BeHF [I212121, #24] was studied in r²SCAN+D3(BJ)-ATM, where its relative permittivity εr (electronic contribution, averaged over directions) equals 2.077 and its directionally averaged long-wavelength refractive index equals 1.441. Within r²SCAN+D4, Ga2Se2S [Cm, #8] is found to have a conduction-band effective mass of 0.27 m_e. Within GGA-PBEsol, Nb6TaZn intermetallic [I4/mmm, #139] (remark: doubtful) is found to have a resistivity ρ at 300 K of 69.1 uOhm cm. Within r2SCAN meta-GGA, Ag2Li2ZrO4 (silver lithium zirconium oxide) [C2/m, #12] is found to have a formation energy from the elements of -1.89 eV per atom. Within optPBE-vdW, vanadium monophosphide (VP) [I41md, #109] is found to have a lowest optical phonon frequency at Γ (imaginary shown as negative) of 218.6 cm-1. HfTaNbSi6 (hafnium tantalum niobium silicide) [P2, #3] was studied in PET-OMAD-S (machine-learned potential), where its formation energy from the elements equals -0.61 eV per atom. Within r2SCAN meta-GGA, WZnAl2 [I-4m2] is found to have an a of 3.703 Å, a unit cell dimension c of 8.457 Å, a D_calc of 8.684 g/cc and a ⟨dNN⟩ of 2.618 Å. Within r2SCAN meta-GGA, Sc4TiVNi6 [C2/m] (remark: without LO-TO splitting) is found to have a maximum zone-center phonon frequency (no LO-TO splitting) of 282 cm-1. LaAuOS [Cmme, #67] was studied in HSE06 hybrid DFT, where its atomic volume equals 19.6 Å³ per atom. Cu2ZrAs2 (copper zirconium arsenide) [P-3m1, #164] was studied in SOGGA11, where its lowest optical phonon frequency at Γ (imaginary shown as negative) equals 89.09 cm-1. Within DFT-LDA, Sr3AsClBr2 [P4/mmm, #123] is found to have a Debye temperature ΘD from the average sound velocity of 249.2 K. rock-salt indium monoarsenide was studied in PET-OMat-S (machine-learned potential), where its atomic volume equals 23.8 Å³ per atom. When InAs (F-43m) is measured, the volume is 27.79 Å³/atom (diffraction). In3Al3Sb2As4 [P3m1, #156] was studied in HSE06 hybrid DFT, where its a equals 4.284 Å, its unit cell dimension c equals 20.97 Å, its D_calc equals 4.827 g/cc, its ⟨dNN⟩ equals 2.571 Å, its minimum distance from Al to its nearest neighbors equals 2.454 Å and its longest center-to-vertex distance in the Al coordination polyhedron equals 2.666 Å. Mg3PBr3 [Pm] was studied in PBEsol+D3(BJ), where its conduction-band effective mass equals 0.27 m_e. Ga2Al3P3Bi2 [Imm2, #44] was studied in PET-OMAD-S (machine-learned potential), where its compression modulus equals 60 GPa. Within optPBE-vdW, Sc2GaP (scandium gallium phosphide) [Cmcm, #63] (+1% biaxial strain parallel to (001)) is found to have a density of states within about 0.2 eV of the Fermi energy of 0.574 states/eV per atom, an elastic strain energy of 1.394 meV atom⁻¹ and an average in-plane stress (tensile positive) of 1.190 GPa.